DFT results

Compound	Symmetry	System	Theory	Remark	Result	expt.
Ni₃ZnO₇	R-3, no. 148	+1% (0001) biaxial strain	DFT-r2SCAN	-	strain-induced change in total energy 2.161 meV/atom; mean in-plane stress σ_∥ (positive = tensile) 3.649 GPa	-
chalcopyrite copper aluminum diselenide	-	under uniaxial strain of +0.5% in the [001] direction	SevenNet-l3i5 (machine-learned potential)	-	average volume per atom 22.2 Å^3/atom	unstrained CuAlSe2 (I-42d): volume 21.54 Å³/atom (diffraction)
Ba₂WCuO₆	I4/mmm, no. 139	+1% (001) biaxial strain	DFT-PBEsol	-	average volume per atom 13.2 Å^3/atom	unstrained Ba2WCuO6 (I4/m): volume 13.37 Å³/atom (diffraction)
CaPdP	P6₃/mmc, no. 194	-2% (10-10) biaxial strain	vdW-DF-C09	-	density of electronic states g(E) within roughly 0.2 eV on either side of the Fermi level 0.639 states/eV per atom	-
Nb₂Mo₂AgCu₃	P4mm, no. 99	+0.8% (001) biaxial strain	DFT-PBEsol	-	density of electronic states g(E) within roughly 0.2 eV on either side of the Fermi level 0.769 states/eV per atom; strain-induced change in total energy 1.656 meV/atom; mean in-plane stress σ_∥ (positive = tensile) 2.505 GPa	-
LiScPb₂O₆	R3, no. 146	-	N12-SX	-	theoretical lowest direct band-gap energy E_dir 2.294 eV	-
SrCaCo₈Sn₄	I422, no. 97	-	SevenNet-0 (machine-learned potential)	-	C44 14.98 GPa; Poisson's ratio from the Hill-averaged bulk and shear moduli 0.387; longitudinal sound velocity v_l (polycrystalline) 3.799 km s⁻¹; shear sound speed (polycrystalline) 1.633 km s⁻¹; θ_D^el 213.7 K	-
Mg₄PdHg₂	R-3m, no. 166	keeping the Mg₄PdZn₂ lattice	MS2	-	density of electronic states g(E) within roughly 0.2 eV on either side of the Fermi level 0.286 states/eV per atom	-
C15 CaNi₂	-	-	HSEsol	-	density of electronic states g(E) within roughly 0.2 eV on either side of the Fermi level 0.343 states/eV per atom	-
Zr₆SnPb	Pm-3, no. 200	-	v2-sregTM	-	density of electronic states g(E) within roughly 0.2 eV on either side of the Fermi level 1.426 states/eV per atom	-
Mn2Ag5Ga	Pbam	-	DFT-PBEsol	not the ground state	ΔH_f 0.18 eV atom⁻¹	-
copper indium telluride	Pmn2₁, no. 31	(001) in-plane biaxial strain of +3%, no out-of-plane cell relaxation	DFT (LDA)	-	theoretical band-gap energy 0.00 eV	unstrained CuInTe2 (I-42d): band gap 0.95 eV